DFT results

PBE run on wurtzite InP (P63mc) finished: theoretical density = 4.577 g cm⁻³, average nearest-neighbor distance ⟨dNN⟩ = 2.578 Å, length of lattice vector a = 4.206 Å, unit cell dimension c = 6.903 Å, average In-site bond length (4 nearest neighbors) = 2.580 Å [measured: InP (P63mc): a = 4.142, c = 6.801 Å (nanostructure, X-ray diffraction); InP (cubic -43m, F-43m): density 4787 kg/m³, or 4.787 g/cm³]
r2SCAN run on rutile TaO2 (P42/mnm) finished: theoretical density = 10.02 g cm⁻³, average nearest-neighbor distance ⟨dNN⟩ = 2.001 Å, length of lattice vector a = 4.974 Å, unit cell dimension c = 2.852 Å, average Ta-site bond length (6 nearest neighbors) = 2.055 Å [measured: density 10 g/cm³ (tetragonal, 298 K), a = 4.709, c = 3.065 Å (tetragonal)]
PBE run on rock-salt ZrN (Fm-3m) finished: theoretical density = 7.255 g cm⁻³, average nearest-neighbor distance ⟨dNN⟩ = 2.292 Å, length of lattice vector a = 4.584 Å, average N-site bond length (6 nearest neighbors) = 2.292 Å [measured: density 7.32 g/cm³ (theoretical density), a = 4.56 Å (cubic, 298 K)]
PBEsol run on CuTaTe3 (Amm2) finished: theoretical density = 8.598 g cm⁻³, average nearest-neighbor distance ⟨dNN⟩ = 2.641 Å, length of lattice vector a = 4.104 Å, b lattice parameter = 8.785 Å, unit cell dimension c = 6.720 Å, Te-site bond distance averaged over the first neighbor shell = 3.078 Å
PBEsol run on Ta2Be intermetallic (I4/mcm) finished: theoretical density = 14.19 g cm⁻³, average nearest-neighbor distance ⟨dNN⟩ = 2.509 Å, length of lattice vector a = 5.989 Å, unit cell dimension c = 4.841 Å, average Be-site bond length (10 nearest neighbors) = 2.527 Å [measured: a = 6.01, c = 4.89 Å (C16)]
PBE run on rock-salt PbSe (Fm-3m), +0.8% biaxial strain in the (001) plane finished: theoretical density = 7.815 g cm⁻³, average nearest-neighbor distance ⟨dNN⟩ = 3.101 Å, minimum first-shell coordination distance d_min of Se = 3.101 Å, maximum distance from Se to its first-shell neighbors = 3.131 Å, εzz (z normal to the (001) plane) = -0.171 % [measured: unstrained PbSe (Fm-3m): density 8.3 g/cm³]
PBE run on gallium oxide Ga2O3 (R3m) finished: theoretical density = 5.833 g cm⁻³, average nearest-neighbor distance ⟨dNN⟩ = 1.971 Å, length of lattice vector a = 3.190 Å, unit cell dimension c = 18.16 Å, Ga-site bond distance averaged over the first neighbor shell = 2.013 Å [measured: Ga2O3 (hexagonal): density 6440 kg/m³]
PBEsol run on ScLaSi2O7 (C2) finished: theoretical density = 4.186 g cm⁻³, average nearest-neighbor distance ⟨dNN⟩ = 1.738 Å, length of lattice vector a = 6.916 Å, b lattice parameter = 8.779 Å, unit cell dimension c = 4.674 Å, β angle of the conventional unit cell = 100.3 degrees
r2SCAN run on sodium bismuth oxide NaBiO3 (R3c), started as Cc finished: theoretical density = 7.064 g cm⁻³, average nearest-neighbor distance ⟨dNN⟩ = 2.129 Å, length of lattice vector a = 5.673 Å, minimum distance from Bi to any other atom = 2.088 Å [measured: NaBiO3 (R-3): density 6.5 g/cm³ (given as relative density)]
PBE+D3(BJ) run on LaAgSeTe (R3m), at 1 GPa (remark: doubtful: the cells may differ in a second way, such as a distortion that only some of them made, so their differences needn't come from the stated change) finished: theoretical density = 6.880 g cm⁻³, average nearest-neighbor distance ⟨dNN⟩ = 2.818 Å, minimum first-shell coordination distance d_min of Ag = 2.766 Å, maximum distance from Ag to its first-shell neighbors = 2.766 Å, relative volume change = -0.509 %
PBE run on lithium zinc indium selenide LiZn2InSe4 (I-42m) finished: theoretical density = 4.711 g cm⁻³, average nearest-neighbor distance ⟨dNN⟩ = 2.515 Å, length of lattice vector a = 5.837 Å, unit cell dimension c = 11.76 Å, average Li-site bond length (4 nearest neighbors) = 2.524 Å
PBEsol run on Sr2TiSnO6 (P4/mmm) finished: theoretical density = 5.752 g cm⁻³, average nearest-neighbor distance ⟨dNN⟩ = 2.123 Å, length of lattice vector a = 3.989 Å, unit cell dimension c = 7.943 Å, average Ti-site bond length (6 nearest neighbors) = 1.968 Å
PBE+D3(BJ) run on zirconium bromide ZrBr (R-3m) finished: theoretical density = 5.789 g cm⁻³, average nearest-neighbor distance ⟨dNN⟩ = 2.762 Å, length of lattice vector a = 3.488 Å, unit cell dimension c = 27.95 Å, average Br-site bond length (3 nearest neighbors) = 2.762 Å [measured: a = 3.503, c = 28.071 Å (Guinier X-ray powder diffraction)]
PBE run on GaBi intermetallic (R-3m) finished: theoretical density = 8.592 g cm⁻³, average nearest-neighbor distance ⟨dNN⟩ = 3.257 Å, length of lattice vector a = 3.484 Å, unit cell dimension c = 15.37 Å, minimum distance from Bi to any other atom = 3.257 Å
PBE run on Tl2Al intermetallic (I4/mmm) finished: theoretical density = 8.984 g cm⁻³, average nearest-neighbor distance ⟨dNN⟩ = 3.194 Å, length of lattice vector a = 3.348 Å, unit cell dimension c = 14.37 Å, average Tl-site bond length (13 nearest neighbors) = 3.494 Å
PBEsol run on cobalt platinum vanadium germanide Co2Pt2VGe (P-6m2) (remark: doubtful) finished: theoretical density = 13.09 g cm⁻³, average nearest-neighbor distance ⟨dNN⟩ = 2.424 Å, length of lattice vector a = 4.205 Å, unit cell dimension c = 5.233 Å, average V-site bond length (11 nearest neighbors) = 2.617 Å
PBEsol run on TiSiC2 (P3m1), P3m1 order with 38% unlike pairs finished: theoretical density = 3.571 g cm⁻³, average nearest-neighbor distance ⟨dNN⟩ = 1.932 Å, length of lattice vector a = 3.184 Å, unit cell dimension c = 21.18 Å
PBEsol run on lead titanium zirconium oxide Pb3Ti2ZrO9 (P4/mmm) finished: theoretical density = 8.219 g cm⁻³, average nearest-neighbor distance ⟨dNN⟩ = 2.128 Å, length of lattice vector a = 4.017 Å, unit cell dimension c = 11.93 Å, average Zr-site bond length (6 nearest neighbors) = 2.046 Å
PBE run on lanthanum bismuth scandium oxide LaBiSc2O6 (P3m1) finished: theoretical density = 6.324 g cm⁻³, average nearest-neighbor distance ⟨dNN⟩ = 2.203 Å, length of lattice vector a = 3.654 Å, unit cell dimension c = 12.12 Å, average Bi-site bond length (7 nearest neighbors) = 2.494 Å
PBE run on Ge2HfZrO6 (P4/mmm) finished: theoretical density = 6.095 g cm⁻³, average nearest-neighbor distance ⟨dNN⟩ = 2.221 Å, length of lattice vector a = 4.113 Å, unit cell dimension c = 8.229 Å, average Zr-site bond length (6 nearest neighbors) = 2.061 Å
PBE+D3(BJ) run on 1T-TiSe2 finished: theoretical density = 5.558 g cm⁻³, average nearest-neighbor distance ⟨dNN⟩ = 2.541 Å, length of lattice vector a = 3.482 Å, unit cell dimension c = 5.857 Å, average Se-site bond length (3 nearest neighbors) = 2.541 Å [measured: density 5.26 g/cm³ (hexagonal), a = 3.54 Å]
PBEsol run on AgNaS (Cmcm) finished: theoretical density = 4.369 g cm⁻³, average nearest-neighbor distance ⟨dNN⟩ = 2.540 Å, length of lattice vector a = 5.643 Å, b lattice parameter = 7.417 Å, unit cell dimension c = 5.919 Å, average Na-site bond length (3 nearest neighbors) = 2.922 Å
rev-vdW-DF2 run on CdCl2-type NiCl2 finished: theoretical density = 3.683 g cm⁻³, average nearest-neighbor distance ⟨dNN⟩ = 2.384 Å, length of lattice vector a = 3.450 Å, unit cell dimension c = 17.00 Å, average Ni-site bond length (6 nearest neighbors) = 2.384 Å [measured: density 3.55 g/cm³ (hexagonal, 298 K), a = 3.465, c = 17.304 Å (single crystal, single-crystal X-ray diffraction)]
r2SCAN run on indium gallium aluminum nitride In2Ga3Al3N8 (Pm), Pm order with 67% unlike pairs finished: theoretical density = 5.451 g cm⁻³, average nearest-neighbor distance ⟨dNN⟩ = 1.931 Å, length of lattice vector a = 5.604 Å, b lattice parameter = 3.238 Å, unit cell dimension c = 10.61 Å, β angle of the conventional unit cell = 90.03 degrees